Calculated properties

crystal & symmetry & system & theory & remark & result & experimental value \\
\hline
tetragonal Mg$_2$CdZn$_2$O$_5$ & I-4m2 & - & HSE12 & - & computed widest gap in the density of states around E$_F$ 3.202 eV; computed energy separation between the highest filled and lowest empty states 3.202 eV & - \\
thortveitite-type yttrium disilicate & - & substitutional Cr impurity at the Si site (Cr$_\text{Si}$), 16.7% Cr substitution & DFT (PBEsol) & doubtful & computed widest gap in the density of states around E$_F$ 2.005 eV & - \\
Ga6Al2P3As5 & Pm & neutral As-on-Al antisite (site 2 of 2), 32-atom cell & mBEEF & - & computed widest gap in the density of states around E$_F$ 0.216 eV; computed energy separation between the highest filled and lowest empty states 0.216 eV & - \\
delafossite AgAlO2 & R-3m & P substituting for Al, 1 in 7 & HSE06 hybrid DFT & - & computed widest gap in the density of states around E$_F$ 1.585 eV; computed energy separation between the highest filled and lowest empty states 0.000 eV & undoped AgAlO2 (3-layer polytype, R-3m): band gap 3.2 eV (powder, diffuse reflectance) \\
MgSiO3 post-perovskite & Cmcm & Bi substituting for Si, 25% Bi & evGW0@r²SCAN & doubtful & computed widest gap in the density of states around E$_F$ 2.963 eV & undoped MgSiO3 (enstatite, Pbca): band gap 8.8 eV (300 K, normal-incidence specular reflectance) \\
Mg4AlTaO8 & F-43m & - & r²SCANh & - & computed widest gap in the density of states around E$_F$ 5.830 eV; computed energy separation between the highest filled and lowest empty states 5.830 eV & - \\
CsYSnCl6 & P312 & - & r²SCAN0 & - & computed widest gap in the density of states around E$_F$ 5.750 eV; computed energy separation between the highest filled and lowest empty states 5.750 eV & - \\
MgY2Te4 & I41/amd & P substituting for Te, 1 in 16 & r2SCAN meta-GGA & - & computed widest gap in the density of states around E$_F$ 1.043 eV & - \\
trigonal CaPb$_2$Te$_3$ & P-3m1 & neutral Ca monovacancy (V$_\text{Ca}$), supercell of 24 atoms & HSE06 hybrid DFT & - & computed widest gap in the density of states around E$_F$ 1.486 eV & - \\
KAgRuCl6 & P312 & Se substituting for Cl, 16.7% Se & HSE03 & - & computed widest gap in the density of states around E$_F$ 1.094 eV; computed energy separation between the highest filled and lowest empty states 0.966 eV; total magnetic moment per cell 1 μB; highest spin moment of any atom 0.978 μB & - \\
orthorhombic Sn$_3$SiO$_8$ & Immm & - & DD-RSH-CAM & - & computed widest gap in the density of states around E$_F$ 4.926 eV; computed energy separation between the highest filled and lowest empty states 4.926 eV & - \\
monoclinic K$_2$YSbTe$_4$ & P2/m & substitutional I impurity at the Te site (I$_\text{Te}$) (next to 2 Sb and 1 Y), 1 out of 16 & HSE06 hybrid DFT & - & computed widest gap in the density of states around E$_F$ 1.466 eV; computed energy separation between the highest filled and lowest empty states 0.000 eV & - \\